{"formula": "Ge4Sn", "sg": "C2/m", "xc": "PET-OMat-S (machine-learned potential)", "volume [Å3/atom]": 26.3}
{"formula": "KIn₂Ga", "sg": "#216", "xc": "DFT-PBEsol", "volume [Å3/atom]": 25.3}
{"formula": "FeCd13", "sg": "C2/m", "xc": "DFT-PBE", "DOS within ~0.4 eV of E_F [states/eV per atom]": 0.379, "spin polarization near the Fermi level [%]": -22.26, "maximum site-projected spin moment [μB]": 2.077}
{"formula": "ordered AlSe₀.₅S₀.₅", "sg": "#31", "case": "uniaxial [100] strain of +0.8%", "xc": "HSE06@PBE", "computed band gap E_g [eV]": 2.45}
{"formula": "Mg₂CdAsCl₃", "sg": "#123", "xc": "DFT-PBE", "formation energy [eV/atom]": -1.12}
{"formula": "Pb₆Se₅Te", "sg": "#156", "xc": "DFT-r2SCAN", "elastic tensor component C44 [GPa]": 10.86}
{"formula": "MgPb₅Se₃Te₃", "sg": "#156", "xc": "DFT-PBEsol", "computed lowest direct band-gap energy E_dir [eV]": 1.080}
{"formula": "CoCl₂", "case": "ultrathin sheet, +1.5% uniaxial strain along the shortest lattice vector, other dimensions fixed", "xc": "DFT-r2SCAN", "lowest zone-centre optic mode frequency (negative when imaginary) [cm-1]": 156.6}
{"formula": "LaAlGe", "sg": "#109", "xc": "revTPSS", "remark": "doubtful", "DOS within ~0.2 eV of E_F [states/eV per atom]": 0.172}
{"formula": "MgNi₃O₄", "sg": "#166", "case": "(112̄0) biaxial strain, ε = -2.4%", "xc": "DFT-PBEsol", "out-of-plane strain ε_⊥ for the (112̄0) orientation [%]": 2.282}
{"formula": "ordered Hf₀.₅Zr₀.₅GeO₄", "sg": "#47", "case": "(001) biaxial strain, ε = +2%", "xc": "DFT-PBE", "lattice constant a [Å]": 3.154, "length of lattice vector b [Å]": 6.801, "lattice parameter c [Å]": 6.671, "density [g/cm^3]": 6.302, "average nearest-neighbor distance ⟨d_NN⟩ [Å]": 2.016, "shortest Hf–neighbor distance in the first coordination shell [Å]": 2.036}
{"formula": "AlCu", "sg": "P-1", "case": "+2% uniaxial strain along [001], other dimensions held", "xc": "DFT-r2SCAN", "average nearest-neighbor distance ⟨d_NN⟩ [Å]": 2.467, "shortest Al–neighbor distance in the first coordination shell [Å]": 2.410, "longest Al–neighbour distance in the first coordination sphere [Å]": 3.056}
{"formula": "KFeSe₂", "sg": "#15", "case": "(001) biaxial strain, ε = -1%", "xc": "SevenNet-l3i5 (machine-learned potential)", "volume [Å3/atom]": 27.3}
{"formula": "thortveitite-type Cd2As2O7", "sg": "C2/m", "xc": "DFT-PBE", "computed lowest direct band-gap energy E_dir [eV]": 1.866}
{"formula": "WRe₃O₁₂", "sg": "#25", "xc": "revPBE", "remark": "doubtful", "DOS within ~0.4 eV of E_F [states/eV per atom]": 0.349}
{"formula": "GdCuPb", "sg": "#194", "xc": "LDA (VWN)", "maximum site-projected spin moment [μB]": 6.929}
{"formula": "ordered Na₀.₅Li₀.₅NbO₃", "sg": "#146", "case": "at a pressure of 4.5 GPa", "xc": "DFT-PBEsol", "static relative permittivity": 40.3}
{"formula": "CsScMo₂O₈", "sg": "#164", "xc": "HSEsol", "computed band gap E_g [eV]": 5.08}
{"formula": "Li2Ga5", "sg": "P4/mbm", "xc": "DFT-r2SCAN", "formation energy [eV/atom]": -0.17}
{"formula": "TiNbCo₄", "sg": "#216", "case": "(111) biaxial strain, ε = +2.4%", "xc": "MACE-MPA-0 (machine-learned potential)", "total energy per atom referenced to zero strain [meV per atom]": 12.73, "half-trace of the in-plane stress tensor (compression negative) [GPa]": 6.504}
{"formula": "AsTaCl₈", "sg": "#3", "xc": "DFT-PBE", "orientationally averaged effective hole mass (harmonic average) [m_e]": 2.042}
{"formula": "Se", "sg": "#152", "measured": "smallest direct gap 1.95 eV (at an unstated temperature)", "xc": "HSE06@PBE", "computed lowest direct band-gap energy E_dir [eV]": 1.076}
{"formula": "CsCl-type AlRh", "case": "lattice fixed to that of MnRh", "xc": "DFT-PBE", "average nearest-neighbor distance ⟨d_NN⟩ [Å]": 2.627, "mean Al-site bond distance (CN = 8) [Å]": 2.627}
{"formula": "BaLu₂MnF₁₀", "sg": "#139", "xc": "PBE+U", "lattice constant a [Å]": 8.027, "lattice parameter c [Å]": 11.46}
{"formula": "stishovite (SiO₂)", "sg": "#136", "measured": "optical gap 8.75 eV (single crystal, 290 K, optical absorption threshold)", "xc": "PBE0@PBE", "computed lowest direct band-gap energy E_dir [eV]": 8.256}
{"formula": "PdAu₅Sn₂", "sg": "#25", "xc": "DFT-PBE", "DOS within ~0.2 eV of E_F [states/eV per atom]": 0.291}
{"formula": "AlB₃As₄", "sg": "#215", "case": "(001) biaxial strain, ε = -4.5%", "xc": "rSCAN", "m_e* [m_e]": 0.31}
{"formula": "LaRuSi", "sg": "P4/nmm", "measured": "volume 20.92 Å³/atom (diffraction)", "xc": "DFT-PBE", "volume [Å3/atom]": 21.8}
{"formula": "AuCuPtSn", "sg": "#216", "xc": "rSCAN", "computed band gap E_g [eV]": 0.00}
{"formula": "Co5CuSn2", "sg": "Pmm2", "xc": "DFT-PBEsol", "DOS within ~0.2 eV of E_F [states/eV per atom]": 1.450, "spin polarization near the Fermi level [%]": -65.55, "maximum site-projected spin moment [μB]": 1.199}
{"formula": "RbLiF2", "sg": "C2/c", "case": "+1.6% uniaxial strain along [100]", "xc": "PBE+D3(BJ)", "m_e* [m_e]": 0.55}
{"formula": "sinoite (Si₂N₂O)", "case": "uniaxial [010] strain of +1%", "xc": "DFT-PBE", "longest Si–neighbour distance in the first coordination sphere [Å]": 1.746, "average lateral strain [%]": -0.170}